First-principles data

Zr₃PbO₈ (zirconium lead oxide) [P4̄3m] was studied in GW (G₀W₀@LDA), where its theoretical band-gap energy equals 3.69 eV. the Nb-Pt-Ni compound Nb₂PtNi [I4/mmm] was studied in r2SCAN+rVV10, where its basal-plane ρλ equals 7.465 10⁻¹⁶ Ω m² and its c-axis resistivity scaling figure of merit (ρ0λ) equals 7.968 10⁻¹⁶ Ω m². Within HSE, ordered Sr₀.₅Ca₀.₅C₂N₂S₂ [C2] (remark: without LO-TO splitting) is found to have a highest-frequency Γ mode without LO–TO splitting of 2141 cm⁻¹. Within mBEEF, ordered Hf₀.₇₅Zr₀.₂₅Se₁.₅Te₀.₅ [P2/m] (remark: doubtful: it includes the strain energy of another functional's geometry) is found to have a formation energy per atom of -1.27 eV/atom. YInO3 [Pnma] (+1.6% biaxial strain in the (010) plane, other dimensions held) was studied in DD-r2SCANH, where its theoretical band-gap energy equals 5.05 eV. In experiments on unstrained YInO3 (P63cm), the band gap is 3.8 eV (powder, diffuse reflectance edge). MgZn3Se2Te2 [Amm2] was studied in r²SCAN, where its formation energy per atom equals -0.81 eV/atom. NOClF4 [I4cm] (at 3 GPa) was studied in HSE06+D3, where its theoretical Eg (direct) equals 3.897 eV. ordered In₀.₅Ga₀.₅S [R3m] (-1% uniaxial strain along [0001]) was studied in HSE06+D3(BJ), where its theoretical Eg (direct) equals 1.903 eV, its E(ε) − E(0) equals 0.318 meV/atom and its uniaxial stress (+ tensile, − compressive) equals -0.457 GPa. Rb₂PbSb₂ (rubidium lead antimonide) [Ibam] (on the lattice of Cs2PbSb2) was studied in HSE, where its theoretical band-gap energy equals 0.89 eV. chalcopyrite CuAlS₂ was studied in HSE, where its theoretical band-gap energy equals 3.21 eV. Measurements on it find a band gap of 3.5 eV (chalcopyrite, 298 K). Within PET-OMat-S+D3(BJ) (machine-learned potential), HfZrSnSe₆ (hafnium zirconium tin selenide) [P312] (-1.5% biaxial strain in the (0001) plane) is found to have a lowest zone-centre optic mode frequency (negative when imaginary) of 43.61 cm⁻¹. Within HSE, Li2MgThTe4 [P2/m] is found to have a K0 of 33 GPa. Ga2 S1 Se2 [Imm2] was studied in LDA, where its formation energy per atom equals -0.61 eV/atom. Cl1 S2 Tl1 Zr1 [P2₁/m] was studied in HISS (remark: doubtful), where its hole conductivity effective mass (directional harmonic mean) equals 0.577 m₀. Within r²SCAN, ordered EuS₀.₂₅Se₀.₅Te₀.₂₅ [Cmmm] is found to have a total magnetic moment per atom of 3.50 μB per atom. Within evGW0@r2SCAN, ZnHfN2 [P3m1] (+1.5% uniaxial strain along [0001]) is found to have a theoretical band-gap energy of 3.27 eV. Within HSE, the Nb-Mo compound NbMo₆ [R3̄m] (remark: without LO-TO splitting) is found to have a highest-frequency Γ mode without LO–TO splitting of 249 cm⁻¹. Within vdW-DF3-opt1, Ti2Ru3PtAl2 [I-4m2] is found to have a mean density of states in a window of roughly ±0.2 eV centred on EF of 0.085 states/eV per atom. Within HISS, Rb2TeO3 [P321] (+1.5% biaxial strain in the (0001) plane) is found to have a mean atomic volume of 23.5 A^3/atom. Experiment gives unstrained Rb2TeO3 (C2/m) a volume of 22.73 Å³/atom (diffraction). F4 O1 W1 [I4] was studied in r2SCAN+rVV10, where its theoretical Eg (direct) equals 5.128 eV. Within LDA, ordered Sn₀.₇₅Ge₀.₂₅S₀.₅Se₁.₅ [P3m1] (remark: doubtful: it includes the strain energy of another functional's geometry) is found to have a formation energy per atom of -0.30 eV/atom. PtNi₃S₆ (platinum nickel sulfide) [R3] was studied in GGA-PBEsol, where its K0 equals 138 GPa. Within rMS-RPBEl, As2 Bi1 Cd2 Sb1 Sn2 [C2] (at 0.5 GPa) (remark: doubtful: the gap is so narrow that the bands may be crossed or inverted) is found to have a theoretical band-gap energy of 0.03 eV. Within HSE, KHg₂InSe₄ (potassium mercury indium selenide) [I222] (remark: without LO-TO splitting) is found to have a highest-frequency Γ mode without LO–TO splitting of 245 cm⁻¹. ScAgCuSi (scandium silver copper silicide) [F4̄3m] was studied in GGA-PBEsol (remark: without LO-TO splitting), where its highest-frequency Γ mode without LO–TO splitting equals 248 cm⁻¹. Nb₂MoO₈ (niobium molybdenum oxide) [P1] (+0.8% biaxial strain in the (001) plane) was studied in MN12-SX, where its theoretical band-gap energy equals 3.69 eV. Ge3 P4 [P4̄3m] was studied in HSEsol, where its theoretical Eg (direct) equals 0.774 eV. Heusler MnFe₂Si was studied in MS0, where its mean atomic volume equals 10.5 A^3/atom. As measured, it has a volume of 10.92 Å³/atom (diffraction). HfTiSi (hafnium titanium silicide) [P4/nmm] was studied in PET-OMat-S (machine-learned potential), where its formation energy per atom equals -0.72 eV/atom. the Mn-Fe-Co compound MnFe₂Co₃ [P4/mmm] (+2.4% biaxial strain in the (110) plane) was studied in MEAM (force field), where its mean atomic volume equals 11.9 A^3/atom. Within r²SCAN, Cd1 N2 Si1 [I4̄2d] (at 15 GPa) is found to have an a-axis lattice constant of 4.719 Å, a c lattice constant of 7.894 Å, a density ρ of 6.367 g/cm³ and an average distance from each atom to its closest neighbor of 1.841 Å. ZrNbRuC [P-6m2] was studied in LDA, where its mean density of states in a window of roughly ±0.2 eV centred on EF equals 0.591 states/eV per atom.